Q: What does optB88-vdW give for B2 InLa?
A: The bulk modulus is 52 GPa.

Q: What does r²SCAN give for CoNi2Ga (P4/mmm, no. 123)?
A: The bulk modulus is 192 GPa.

Task: estimate the LDA result for manganese monogermanide (Pm-3m, no. 221) (remark: doubtful: the cell is unstable against strain in DFT).
Answer: bulk modulus 198 GPa
As measured, MnGe (cubic B20, P213) has a bulk modulus of 106 GPa (powder, neutron diffraction under pressure).

Task: estimate the MACE-MPA-0 (machine-learned potential) result for potassium azide (R-3m, no. 166).
Answer: bulk modulus 26 GPa
As measured, KN3 (I4/mcm) has a bulk modulus of 18.6 GPa.